When Na2Zn(N3)4 (I-42m) is calculated with r2SCAN, the volume is 14.3 Å³/atom. We ran HSE06 on K2Sn2BiAs (Pmc2_1) and found that its volume is 35.2 Å³/atom. We ran r2SCAN on RbSnF3 (P21/m) and found that its volume is 21.7 Å³/atom. When RbSnF3 (P21/c) is measured, the volume is 20.64 Å³/atom (296 K, diffraction). When MgSb2O6 (magnesium antimonate) (P312) is calculated with HSE06, the volume is 10.7 Å³/atom. In experiments on MgSb2O6 (P42/mnm), the volume is 10.97 Å³/atom (diffraction). We ran r2SCAN on chalcopyrite CuBSe2 and found that its volume is 16.9 Å³/atom. We ran PBEsol on Th3OsIr2Sn3 (P-62m) and found that its volume is 22.1 Å³/atom. We ran HSE06 on NaCu3TiSe4 (P-43m) and found that its volume is 22.9 Å³/atom. When Ca2Pt3Ge (R-3m) is calculated with r2SCAN, the volume is 18.4 Å³/atom. We ran r2SCAN+rVV10 on BaSrTiGeO6 (Pmmm) and found that its volume is 11.8 Å³/atom. When BiInMoO6 (Pca2_1) is calculated with r2SCAN, the volume is 13.1 Å³/atom. When TiV4B4P3 (P-6m2) is calculated with r2SCAN+rVV10, the volume is 10.5 Å³/atom. We ran PBEsol on Ca3Re2N6 (I4/mmm) and found that its volume is 12.8 Å³/atom. When RbClF6 (R-3) is calculated with r2SCAN+rVV10, the volume is 14.5 Å³/atom. We ran r2SCAN+rVV10 on KSr3SiCl3 (Pm-3m) and found that its volume is 30.0 Å³/atom. We ran HSE06 on Cs4NaBiSe (R3m) and found that its volume is 48.5 Å³/atom. We ran r2SCAN on Sr8TiSn3O16 (Immm) and found that its volume is 14.5 Å³/atom. When La6B2C3Br3 (P2/m) is calculated with r2SCAN, the volume is 23.4 Å³/atom. When YTh2C (P-3m1) is calculated with r2SCAN, the volume is 27.5 Å³/atom. When NiGa (P6/mmm) is calculated with r2SCAN+rVV10, the volume is 13.7 Å³/atom. Measurements on NiGa (Pm-3m) find a volume of 12.09 Å³/atom (diffraction). We ran r2SCAN+rVV10 on ZrRuSi (P-62m) and found that its volume is 15.8 Å³/atom. When it is measured, the volume is 15.78 Å³/atom (diffraction). When VMnCo2 (Fm-3m) is calculated with r2SCAN, the volume is 11.9 Å³/atom. We ran r2SCAN+rVV10 on CrTeCl (I4_1md) and found that its volume is 24.7 Å³/atom. When NaCaSbO4 (Pmc2_1) is calculated with r2SCAN, the volume is 12.7 Å³/atom. We ran r2SCAN on C15 TiCo2 (Fd-3m) and found that its volume is 12.5 Å³/atom. Measurements on it find a volume of 12.55 Å³/atom (diffraction).